{"formula": "Mg2 O3 Zn1", "sg": "#164", "xc": "GW (G0W0 from PBE)", "calculated energy band gap [eV]": 4.85}
{"formula": "ordered Zr₀.₅Ti₀.₅O₂", "sg": "#119", "experiment": "Zr0.5Ti0.5O2 (alloy, Pbcn): band gap 3.65 eV (diffuse reflectance at room temperature)", "xc": "PBEsol+D3(BJ)-ATM", "calculated energy band gap [eV]": 2.26}
{"formula": "Ca1 O9 Pb2 Zr3", "sg": "#99", "case": "(001) biaxial strain, ε = -1.5%", "xc": "DFT (PBEsol)", "calculated energy band gap [eV]": 2.52}
{"formula": "Cd4 Hg2 S1 Se5", "sg": "#156", "case": "(112̄0) biaxial strain, ε = +1.6%", "xc": "PBE+D3(BJ)", "calculated energy band gap [eV]": 0.00}
{"formula": "Au1 Br4 Sc1", "sg": "#12", "xc": "HSEsol", "calculated energy band gap [eV]": 1.81}
{"formula": "Al1 W1", "sg": "#63", "xc": "DFT (PBE)", "calculated energy band gap [eV]": 0.00}
{"formula": "Al2 Mg1 O6 Sn1", "sg": "#155", "case": "at 12 gigapascals", "xc": "SCAN", "calculated energy band gap [eV]": 2.37}
{"formula": "VHfZrNbO8", "sg": "I-4", "case": "at 4.5 GPa", "xc": "r2SCAN+D3(BJ)", "calculated energy band gap [eV]": 0.85}
{"formula": "zinc-blende HgSe", "sg": "#216", "experiment": "band gap 0.0 eV (zero-gap material)", "xc": "B3LYP", "calculated energy band gap [eV]": 0.00}
{"formula": "MoCl", "sg": "R-3m", "xc": "DFT-LDA", "calculated energy band gap [eV]": 0.00}
{"formula": "BaFe2HfO6", "sg": "R3", "xc": "DFT (PBEsol)", "calculated energy band gap [eV]": 0.82}
{"formula": "Cd3 Se1 Te2", "sg": "#8", "case": "ordered Cm structure with 39% unlike-atom pairs", "xc": "PBE0", "calculated energy band gap [eV]": 2.04}
{"formula": "Al1 H4 Na1", "sg": "#137", "xc": "mBJ", "calculated energy band gap [eV]": 6.42}
{"formula": "TiBiAl2O6", "sg": "R3", "xc": "HSEsol", "calculated energy band gap [eV]": 0.00}
{"formula": "spinel AgIn₅S₈", "case": "(001) biaxial strain, ε = +2%", "experiment": "unstrained AgIn5S8 (alloy, Fd-3m): band gap 1.84 eV (ellipsometry)", "xc": "DFT (PBEsol)", "calculated energy band gap [eV]": 0.00}
{"formula": "PbSi4C5", "sg": "R3m", "case": "-1.2% biaxial strain in the (0001) plane", "xc": "DFT (PBE)", "calculated energy band gap [eV]": 0.00}
{"formula": "Al2 Hf1 O6 Pb1", "sg": "#44", "xc": "DFT (PBEsol)", "calculated energy band gap [eV]": 2.93}
{"formula": "HfGeSi2O8", "sg": "Pm", "case": "+1.5% biaxial strain in the (010) plane", "xc": "PBE0@PBE", "calculated energy band gap [eV]": 4.48}
{"formula": "ordered Sn₀.₄Si₀.₆C", "sg": "#156", "xc": "GW (G0W0 from PBE)", "calculated energy band gap [eV]": 1.65}
{"formula": "Pb6S5Se", "sg": "C2/m", "case": "at 1 GPa", "xc": "DFT (PBE)", "calculated energy band gap [eV]": 0.36}
{"formula": "rock-salt MgSe", "sg": "Fm-3m", "case": "+1.2% biaxial strain in the (111) plane", "experiment": "unstrained MgSe (zinc blende, F-43m): band gap 4.05 eV (300 K)", "xc": "HSE06@PBE", "calculated energy band gap [eV]": 2.55}
{"formula": "CdIn4As4Se", "sg": "R3m", "case": "on the lattice of CdIn4As4S", "xc": "DFT (PBE)", "calculated energy band gap [eV]": 0.00}
{"formula": "rock-salt CsF", "case": "(001) biaxial strain, ε = +3%", "experiment": "unstrained CsF (Fm-3m): band gap 9.9 eV", "xc": "DFT (PBE)", "calculated energy band gap [eV]": 5.02}
{"formula": "GeBr4", "sg": "P21/c", "case": "+4.5% biaxial strain in the (001) plane, other dimensions held", "xc": "DFT-LDA", "calculated energy band gap [eV]": 2.69}